DFT results

[GGA-PBE] rhombohedral YInO3 (space group No. 161): V/N = 14 A^3/atom [measured: YInO3 (P63cm): volume = 13.86 Å³/atom (diffraction)]
[LDA] galena (PbS) (space group No. 225): V/N = 25 A^3/atom [measured: volume = 25.98 Å³/atom (200 K, diffraction)]
[PET-OMAD-S (machine-learned potential)] NaInS2 (space group R-3m): V/N = 21 A^3/atom [measured: volume = 20.76 Å³/atom (diffraction)]
[PBE+D3(BJ)] orthorhombic SiSeS (space group No. 46): V/N = 25 A^3/atom
[GGA-PBEsol] cubic CsPbBr3 (space group No. 221): V/N = 40 A^3/atom [measured: volume = 40.45 Å³/atom (diffraction)]
[GGA-PBE] cubic ordered NaBr0.25Cl0.75 (space group No. 221): V/N = 24 A^3/atom
[PET-MAD-S 1.6 (machine-learned potential)] tetragonal Na2SbPN4 (space group No. 82): V/N = 13 A^3/atom
[GGA-PBEsol] orthorhombic Mg3Cu5 (space group No. 38): V/N = 14 A^3/atom
[GGA-PBEsol] monoclinic NiPtAs4 (space group No. 14): V/N = 17 A^3/atom
[r²SCAN] HfSnS2Se2 (space group C2): V/N = 31 A^3/atom
[PET-OMat-S (machine-learned potential)] rhombohedral AgCrSe2 (space group No. 160): V/N = 22 A^3/atom [measured: volume = 20.66 Å³/atom (4 K, diffraction)]
[LDA] TlInGeCl3I3 (space group R3m): V/N = 30 A^3/atom
[PET-OMat-S (machine-learned potential)] trigonal TaMoCN (space group No. 156): V/N = 11 A^3/atom
[LDA] monoclinic AuAg3 (space group No. 12): V/N = 16 A^3/atom
[GGA-PBE] trirutile Fe2TeO6 (remark: not the ground state): V/N = 11 A^3/atom [measured: volume = 10.69 Å³/atom (diffraction)]
[r²SCAN] orthorhombic ordered Mg0.5Zn0.5O (space group No. 31): V/N = 12 A^3/atom
[PET-OMat-S (machine-learned potential)] CrB-type CaSi (space group Cmcm): V/N = 24 A^3/atom [measured: volume = 24.22 Å³/atom (diffraction)]
[GGA-PBEsol] hexagonal Rh3Co2Ru7 (space group No. 189): V/N = 13 A^3/atom
[SevenNet-l3i5 (machine-learned potential)] wurtzite SiGe (space group P63mc): V/N = 22 A^3/atom
[GGA-PBE] orthorhombic ordered Ta0.5Nb0.5N (space group No. 25): V/N = 11 A^3/atom
[AM05] orthorhombic BiSeI (space group No. 62) (remark: doubtful: it relaxed to a cell whose proportions differ from the given one's by over 8%): V/N = 36 A^3/atom [measured: volume = 32.34 Å³/atom (293 K, diffraction)]
[PET-OMat-S (machine-learned potential)] orthorhombic ordered PbS0.8Se0.2 (space group No. 71): V/N = 28 A^3/atom
[MACE-MPA-0 (machine-learned potential)] Ta2NbCo8Al (space group C2/m): V/N = 12 A^3/atom
[PET-OMat-S (machine-learned potential)] monoclinic ordered Ga0.2Al0.8As (space group No. 8): V/N = 24 A^3/atom
[LDA] YAgSe2 (space group P3m1): V/N = 24 A^3/atom
[GGA-PBEsol] half-Heusler NiMnSb (space group F-43m): V/N = 16 A^3/atom [measured: volume = 17.23 Å³/atom (diffraction)]
[SevenNet-l3i5 (machine-learned potential)] monoclinic ordered AlP0.5Sb0.5 (space group No. 8): V/N = 25 A^3/atom
[MACE-MPA-0 (machine-learned potential)] Ti4TaNb2Al9 (space group Pmmm): V/N = 16 A^3/atom
[PET-OMAD-S (machine-learned potential)] orthorhombic ordered PtGe0.5Si0.5 (space group No. 31): V/N = 15 A^3/atom
[PET-MAD-S 1.6 (machine-learned potential)] GeSnC2 (space group R3m): V/N = 14 A^3/atom
[vdW-DF2] tetragonal BaZnPF (space group No. 129): V/N = 22 A^3/atom [measured: volume = 20.42 Å³/atom (293 K, diffraction)]
[revPBE+D3] vacancy-ordered double perovskite Cs2TeCl6: V/N = 35 A^3/atom [measured: volume = 31.69 Å³/atom (diffraction)]